DFT results

Cu3Ga8Mg3 (Immm, No. 71) by DFT (r2SCAN) -> bulk modulus 78 GPa
Al2Ba3F2O5 (I4/mmm, No. 139) by DFT (r2SCAN) -> bulk modulus 107 GPa
Sr2NiZn (R3m) by r²SCAN+rVV10 -> bulk modulus 26 GPa
BaI3Na (P21/c, No. 14) by r²SCAN+rVV10 -> bulk modulus 16 GPa
Br6Rb2Te (I4/m, No. 87) by DFT (r2SCAN) -> bulk modulus 12 GPa; vs experiment: Br6Rb2Te (Fm-3m): bulk modulus 15.2 GPa (by x-ray diffraction under pressure, on a powder)
CaF5Sb (Pbcm, No. 57) by DFT (r2SCAN) -> bulk modulus 57 GPa
BeLiSb (P63mc, No. 186) by DFT (r2SCAN) -> bulk modulus 58 GPa
Li4ZnN2 (Immm) by DFT (r2SCAN) -> bulk modulus 50 GPa